When orthorhombic potassium aluminate ((001) plane strained biaxially by +0.8%) is calculated with DFT (r2SCAN), the static relative permittivity is 8.

We ran DFT (PBEsol) on Mg2CdZnO4 [P3m1, trigonal] ((0001) plane strained biaxially by +2.4%) (remark: doubtful) and found that its static relative permittivity is 9.

We ran DFT (PBEsol) on BaLi2HfSe4 [I-42m, tetragonal] and found that its static relative permittivity is 10.

We ran DFT (PBEsol) on wurtzite cadmium sulfide [P6_3mc, hexagonal] ((10-10) plane strained biaxially by +1%) (remark: doubtful) and found that its static relative permittivity is 10. Measurements on unstrained CdS (P63mc) find a static permittivity of 9.4.

We ran DFT (PBEsol) on CsNaOsO4 [I-4, tetragonal] (remark: doubtful) and found that its static relative permittivity is 5.

We ran DFT (PBEsol) on 2H-copper gallium oxide [P6_3/mmc, hexagonal] (+2% strain along [0001], no Poisson relaxation) and found that its static relative permittivity is 11.

When hexalithium uranate [R-3m, rhombohedral] (+3% biaxial strain in (0001), no Poisson relaxation) is calculated with DFT (r2SCAN), the static relative permittivity is 7.

We ran DFT (PBEsol) on Ba2LaSbO6 [R-3, rhombohedral] ((0001) plane strained biaxially by -1.5%) and found that its static relative permittivity is 25. Experimentally, unstrained Ba2LaSbO6 (R-3) has a static permittivity of 15.8 (polycrystal, resonant modes of a filled microwave cavity).

When alpha-UH2O4 ((100) plane strained biaxially by +3%) is calculated with DFT (PBEsol), the static relative permittivity is 10.

We ran DFT (PBEsol) on SnMg2F6 [P-62m, hexagonal] (+1% strain applied along the [0001] axis) and found that its static relative permittivity is 13.

We ran DFT (PBEsol) on UBi2O6 [P-3m1, trigonal] ((0001) plane strained biaxially by +0.5%) and found that its static relative permittivity is 42.

We ran DFT (PBEsol) on rubidium hexafluorosilicate [Fm-3m, cubic] (in the unit cell of Cs2SiF6) and found that its static relative permittivity is 12.

When KIBr2 [P6_3/mmc, hexagonal] is calculated with DFT (PBEsol), the static relative permittivity is 6.

When rubidium uranate [Cmmm, orthorhombic] is calculated with DFT (r2SCAN), the static relative permittivity is 7.

We ran DFT (PBEsol) on BaMg2Si2O7 [C2/c] (+2% uniaxial strain along [100], other dimensions held) and found that its static relative permittivity is 11.

When BeZnTe2 [P-4m2, tetragonal] ((001) plane strained biaxially by +0.75%) is calculated with DFT (PBEsol), the static relative permittivity is 10.